1. Pb3ZrTi2O9 [Pm, #6], biaxially strained by +3.6% in the (001) plane, cell otherwise fixed: GGA-PBE hole mass (harmonic mean over directions) 0.622 m_e
2. Ba2H3NO6 [P-62m, #189], [0001] axis strained uniaxially by +1%: GGA-PBEsol volume 12.9 Å³ per atom [experiment: unstrained Ba2H3NO6 (P-62m): volume 13.09 Å³/atom (150 K, diffraction)]
3. Sr2TiNbO6 [P4/mmm, #123]: PET-OMat-S (machine-learned potential) shear modulus (Hill average) 91.10 GPa, Young's modulus (Hill average) 231.4 GPa, elastic constant C11 323.3 GPa, elastic constant C12 90.66 GPa, elastic constant C13 92.11 GPa, elastic constant C33 313.9 GPa
4. RbCrSe2O6 [P63mc]: PBE+U lattice constant a 5.526 Å, lattice constant c 12.81 Å
5. SnGeBi4Te8 [C2/m, #12]: GGA-PBE theoretical band gap 0.00 eV
6. Al6P2As3Sb [Cm, #8]: r²SCAN (remark: doubtful) mean electron effective mass 0.32 electron masses
7. Na2SnCSiO7 [P2_1/m, #11]: GGA-PBEsol density 3.287 g/cm³, mean distance to the nearest neighbour 1.656 Å, lattice constant a 5.278 Å, lattice constant b 6.648 Å, lattice constant c 9.125 Å, β of the conventional cell 91.63 °
8. Ga2AlN3 [R3]: GGA-PBEsol theoretical smallest direct gap 2.570 eV [experiment: Ga2AlN3 (alloy, P63mc): band gap 4.09 eV (film, photoluminescence peak)]
9. TaSTe [F-43m]: CHGNet 0.3.0 (machine-learned potential) volume 26.4 Å³ per atom
10. MnZnS2 [Cm, #8], -1% biaxial strain parallel to (010): GGA-PBEsol largest spin moment on one atom 3.967 μB, energy relative to the unstrained cell 1.438 meV/atom, mean in-plane stress, positive in tension -1.113 GPa
11. HfN [Fm-3m], at 9 GPa: LAK (remark: without LO-TO splitting) highest zone-center phonon frequency 517 cm⁻¹
12. GeMnAlO4 [Pnma, #62]: r²SCAN largest spin moment on one atom 4.460 μB
13. ordered Sn0.5Ge0.5O2 [Cmmm, #65], biaxially strained by +1% in the (001) plane, cell otherwise fixed: GGA-PBE theoretical band gap 0.81 eV
14. CoNiTe2 [P-3m1, #164], uniaxially strained by +2% along [0001], zero transverse strain: WC density of states within about 0.2 eV of the Fermi level 0.823 states/eV per atom, mean Fermi velocity 3.228 10⁵ m/s
15. rutile-type SiO2: GGA-PBEsol shear modulus (Hill average) 209.3 GPa, Young's modulus (Hill average) 506.6 GPa, elastic constant C11 418.1 GPa, elastic constant C12 195.9 GPa, elastic constant C13 185.6 GPa [experiment: shear modulus 220 GPa (stishovite), Young's modulus 536.16 GPa (stishovite, 298 K, isotropic aggregate average from single-crystal elastic constants), C11 455 GPa (single crystal, Brillouin scattering), C12 211 GPa (stishovite (rutile structure), 298 K), C13 192 GPa (single crystal, Brillouin scattering)]
16. CdSnSTe [Amm2, #38]: rev-vdW-DF2 volume 26.8 Å³ per atom